Simulation summary

rhombohedral InGa4PAs4 (R3m), under 2 GPa pressure; GW (G₀W₀@HSE06); calculated smallest direct gap 1.424 eV
orthorhombic BeCdSe2 (Pmc2_1); r2SCAN; calculated smallest direct gap 2.064 eV
tetragonal Ga2AlP2N (I-4m2); HSE06; calculated smallest direct gap 1.528 eV
orthorhombic AgC2N3 (silver dicyanamide) (Pnma), under uniaxial strain of -1% in the [001] direction; GW (G₀W₀@PBE); calculated smallest direct gap 5.560 eV
V2MoO8 (Cmm2); HSE06; calculated smallest direct gap 2.663 eV
TiSiO4 (Cmmm); revTPSS; calculated smallest direct gap 1.087 eV
TlSbTeO6 (P312); HSEsol; calculated smallest direct gap 3.139 eV
monoclinic BaNb2O6 (barium metaniobate) (C2/m); mBJ; calculated smallest direct gap 4.474 eV; vs observed: BaNb2O6 (C2221): band gap = 3.77 eV (powder, diffuse reflectance)
MgAl2O4 spinel (Fd-3m), +1.6% uniaxial strain along [110]; HSE12s; calculated smallest direct gap 7.459 eV
Y2In2GaN5 (R-3m), -1.5% biaxial strain in the (10-10) plane; GW (G₀W₀@HSE06); calculated smallest direct gap 2.511 eV
Al5P3AsSb (R3m); HSE06; calculated smallest direct gap 1.464 eV; hole mass (harmonic mean over directions) 0.288 m_e
monoclinic Cu2Ga2SeTe3 (C2), (001)-plane biaxial strain: -1.2%; r2SCAN+SOC; calculated smallest direct gap 0.566 eV
tetragonal Na2RbPS4 (I-42m); r2SCAN; calculated smallest direct gap 3.043 eV
monoclinic Mg3Te2S (Cc), ε_biax = +1.5% in the (001) plane, all other strains zero; TASK; calculated smallest direct gap 4.227 eV
triclinic MgGa2O3Se (P1); PBEsol; calculated smallest direct gap 2.080 eV
orthorhombic InScO3 (Imma); QSGW; calculated smallest direct gap 4.037 eV
dolomite-type BaB2SnO6, (0001)-plane biaxial strain: -1.5%; mTASK; calculated smallest direct gap 6.402 eV
trigonal RbLiTeBr6 (P312), keeping the RbLiTeCl6 lattice; HSE06; calculated smallest direct gap 3.230 eV
rhombohedral PbHg4S4Se (R3m), keeping the CdHg4S4Se lattice; TPSSh; calculated smallest direct gap 0.778 eV
rhombohedral Pb3SnO6 (R-3), +2% [11-20] uniaxial strain, lateral dimensions fixed; LDA; calculated smallest direct gap 1.321 eV
Ga5AlPAs5 (P3m1); r2SCAN+SOC; calculated smallest direct gap 1.016 eV
orthorhombic Mg2GeO4 (magnesium orthogermanate) (Imma); HSE06; calculated smallest direct gap 4.964 eV; vs observed: Mg2GeO4 (spinel, Fd-3m): optical gap = 5.1 eV (film, spectroscopic ellipsometry)
ScBiS3 (R3c); revPBE0; calculated smallest direct gap 3.198 eV
CaF2 (Fm-3m), +2% uniaxial strain along [110]; r2SCAN; calculated smallest direct gap 8.204 eV; vs observed: unstrained CaF2 (Fm-3m): smallest direct gap = 12.1 eV (far-UV reflectance)